Simulation summary

PBEsol predicts that trigonal ordered Ga0.5Al0.5N [P3m1] has a total (electronic + ionic) dielectric constant of 9.5.
In the lab, Fe2B (I4/mcm) shows a band gap of 0 eV (a metal, no gap). LDA gives tetragonal Fe2B [I4/mcm] a computed VBM–CBM gap of 0.00 eV.
PBE predicts that tetragonal Cu2Sb [P4/nmm] has a density of electronic states g(E) within roughly 0.4 eV on either side of the Fermi level of 0.314 states/eV per atom.
In experiments on CsPbBr3 (Pnma), the ionisation energy is 5.8 eV (film). PBE predicts that the (010) surface of orthorhombic CsPbBr3 (7.0 Å film) has an ionization energy of 6.24 eV.
When SiO2 (amorphous) is measured, the ionisation energy is 9.4 eV. PBE+D3(BJ) gives the (110) surface of stishovite (SiO2) (8.8 Å film) an ionization energy of 7.55 eV.
LDA predicts that the (11-20) surface of trigonal Ga2AlSb3 [P3m1] (4.4 Å film) has a computed lowest direct bandgap of 1.383 eV.
PBEsol gives tetragonal Ca2HfRuO6 [I4/m] a ρ of 6.309 g/cm3, a mean NN distance of 2.068 Å, a cell length a of 5.483 Å, a lattice constant c of 7.980 Å and an avg. distance from Ca to its 12 NNs of 2.786 Å.
HSEsol gives the (110) surface of tetragonal SiS2 (13.6 Å film) an electron affinity (EA) of 4.09 eV.